Crystal  Space group  Functional  Remark  Result  experiment
AlBaPd  #198  DFT (PBEsol)  -  enthalpy of formation -0.6 eV/atom  -
PbSbTl  #187  DFT-LDA  -  mean atomic volume 28 Å³/atom  -
Sr4Ga(CN2)N3  P21/c  HSE06 hybrid DFT  -  theoretical minimum direct band gap 2.57 eV  -
O$_{2}$Se  #19  HSE06 hybrid DFT  -  theoretical energy gap 4.8 eV  -
AuCsO  #139  r2SCAN meta-GGA  -  ion-clamped dielectric constant (r²SCAN) 3.88  -
Re2O5  P6/mmm  r2SCAN meta-GGA  -  magnetic moment 0.0 μB per atom  -
BaO$_{5}$Tb$_{2}$Zn  #62  r2SCAN meta-GGA  4f moments left out  magnetic moment 0.0 μB per atom  -
Ba$_{3}$O$_{2}$Te  #139  r2SCAN meta-GGA  -  mass density 5.45 g/cm^3; signed distance to the hull of all other phases (positive above) 30 meV/atom; atomization energy per atom 4.88 eV/atom  -
KLiCuF5  Amm2  r2SCAN meta-GGA  -  largest local moment 1.04 Bohr magnetons; magnetic polarization J 0.00 T; energy advantage of parallel spin alignment over the best alternative arrangement -178 meV per magnetic atom  -
Al$_{2}$Ge$_{3}$Mg  #10  r2SCAN meta-GGA  -  planar-surface α$_{s}$ 14 %; localised surface plasmon Q factor (−ε$_{1}$/ε$_{2}$) for 300 nm light 2.72; reflectance at 300 nm 85 %; T$_{vis}$ (daylight, 10 nm thick film) 12 %; polarization-dependent reflectance difference (300 nm) 4 points  -
AuKPo  #194  r2SCAN+rVV10  -  mean atomic volume 32 Å³/atom  -
RbB2F7  C2  r2SCAN meta-GGA  -  mass density 2.51 g/cm^3  -
KNbO2  P63/mmc  r2SCAN+rVV10  -  η$_{Q}$(K) 0.00; ³⁹K QCC 11.59 MHz  -
C$_{2}$N$_{2}$O$_{5}$Ti$_{2}$  #2  r2SCAN+D4  -  theoretical energy gap 2.2 eV  -
As$_{2}$Hf$_{2}$PtRu  #115  DFT (PBE)  -  enthalpy of formation -0.8 eV/atom  -
LiNiO$_{2}$  #14  r2SCAN+U  -  theoretical energy gap 0.2 eV  LiNiO2 (R-3m): band gap 0.4 eV (powder)
Bi$_{2}$O$_{2}$S  #58  HSE06 hybrid DFT  -  theoretical energy gap 1.5 eV  -
O$_{5}$STi  #36  r2SCAN+D4  -  ε$_{s}$ 19  -
KSbSnSr$_{3}$  #26  r2SCAN+rVV10  -  magnetic moment 0.0 μB per atom  -
B$_{5}$Ru$_{3}$  #187  r2SCAN meta-GGA  -  magnetic moment 0.0 μB per atom  -
MgO$_{2}$Zn  #123  HSE06 hybrid DFT  -  mean atomic volume 10 Å³/atom  -
HfZr$_{3}$  #221  linear response in PBEsol  -  EPC constant λ 1.22  -
Ge2(OH)3F  P31m  r2SCAN meta-GGA  -  enthalpy of formation -1.2 eV/atom  -
GePtZn  #131  r2SCAN meta-GGA  -  mean atomic volume 17 Å³/atom  -